[PBEsol] tetragonal SrMnAs (space group P4/nmm), at 4.5 GPa: volume = 20.1 Å³ per atom
[PBEsol] tetragonal Sr₄PBiS (space group I4mm), at 1 GPa: volume = 33.4 Å³ per atom
[LDA] triclinic Au₂HgSiSeTe₃ (space group P1) (remark: doubtful: it includes the strain energy of another functional's geometry): formation energy = 0.01 eV per atom
[PBEsol0] Sc2In2GaN5 (space group R-3m): calculated band gap = 3.60 eV
[MN12-SX] orthorhombic InGa₄P₂As₃ (space group Imm2), biaxially strained by -4.5% in the (001) plane: calculated smallest direct gap = 1.364 eV
[r²SCAN] tetragonal WCoNi₂Al₄ (space group P4/mmm): density = 7.641 g/cm³, mean distance to the nearest neighbour = 2.527 Å, lattice constant a = 3.872 Å, lattice constant c = 6.784 Å, mean distance from the W site to its 12 nearest neighbours = 2.696 Å
[PET-MAD-S 1.6 (machine-learned potential)] ScCuAl4Ge2 (space group R-3m), +3.6% shear strain between [0001] and [11-20]: energy relative to the unstrained cell = 3.354 meV/atom, shear stress = 1.676 GPa
[revTPSS] 1T-PdSe2 (space group P-3m1), -1.2% uniaxial strain along [0001]: density of states within about 0.2 eV of the Fermi level = 0.396 states/eV per atom, mean Fermi velocity = 5.530 10⁵ m/s, energy relative to the unstrained cell = 0.422 meV/atom, uniaxial stress, positive in tension = -0.493 GPa
[HSE06] rhombohedral Cu₂STe (space group R3m): calculated band gap = 0.00 eV
[r2SCAN+rVV10] NiCu6 (space group C2/m): volume = 11.1 Å³ per atom
[DD-RSH-CAM] Ta3NbO10 (space group P1), +3% uniaxial strain along [100], other dimensions held: calculated band gap = 5.12 eV
[r2SCAN+rVV10] orthorhombic C₃H₅F₅NNb (space group Pna2₁): volume = 12.5 Å³ per atom
[PET-OMAD-S (machine-learned potential)] SnAu2SbBi2 (space group Cm), at 1 GPa (remark: doubtful): volume = 26.6 Å³ per atom
[HISS+SOC] orthorhombic NaIn₂I₃ (space group Immm): calculated smallest direct gap = 2.550 eV
[PET-OMat-S (machine-learned potential)] monoclinic BaAg₂GeS₃Se (space group P2₁), biaxially strained by -1% in the (100) plane: energy relative to the unstrained cell = 0.842 meV/atom, mean in-plane stress, positive in tension = -0.539 GPa
[evGW@r2SCAN] tetragonal SrVAlS₄ (space group P4/nbm): calculated band gap = 2.81 eV
[rev-vdW-DF2] monoclinic Ge₂S₂SeTe (space group Pm), (100) biaxial strain, ε_∥ = +1.5%, ε_⊥ = 0 (remark: doubtful): energy relative to the unstrained cell = 4.065 meV/atom
[TPSS] hexagonal BaPdO₃ (space group P6₃/mmc): formation energy = -1.51 eV per atom
[r²SCAN] cubic Au₃SO₄F (space group P4̄3m): density of states within about 0.2 eV of the Fermi level = 0.362 states/eV per atom
[r²SCAN] hexagonal Co₇Ag (space group P6̄m2): density of states within about 0.2 eV of the Fermi level = 0.808 states/eV per atom, spin polarisation near the Fermi level = -69.80 %, largest spin moment on one atom = 1.881 μB
[HSE06] CsMg4SbAs2 (space group P4/mmm), +2% biaxial strain in the (100) plane: calculated smallest direct gap = 1.510 eV, hole mass (harmonic mean over directions) = 0.401 m_e, energy relative to the unstrained cell = 4.271 meV/atom, mean in-plane stress, positive in tension = 1.146 GPa
[r²SCAN] cubic Ag₂CaGe (space group Fm3̄m): formation energy = -0.19 eV per atom
[PBEsol] rhombohedral Ca₄Se₃ (space group R3̄m), biaxially strained by +1.5% in the (112̄0) plane: density of states within about 0.2 eV of the Fermi level = 0.225 states/eV per atom, energy relative to the unstrained cell = 3.105 meV/atom, mean in-plane stress, positive in tension = 1.201 GPa
[rev-vdW-DF2] β-InSe (space group P6₃/mmc), biaxially strained by -2% in the (0001) plane (remark: without LO-TO splitting): highest zone-center phonon = 226 cm⁻¹; vs measured: unstrained InSe (P63/mmc): highest zone-centre phonon 227 cm⁻¹ (micro-Raman at room temperature)